DFT results

According to DFT-PBEsol, La2CdSnO6 in P21/c, No. 14 (+3.6% shear strain between [100] and [010]) has a calculated lowest direct bandgap of 1.320 eV. At the SevenNet-0 (machine-learned potential) level, WN in P63mc, No. 186 shows an atomic volume of 11.9 Å3/atom. In the lab, WN (P-6m2) shows a volume of 10.23 Å³/atom (diffraction).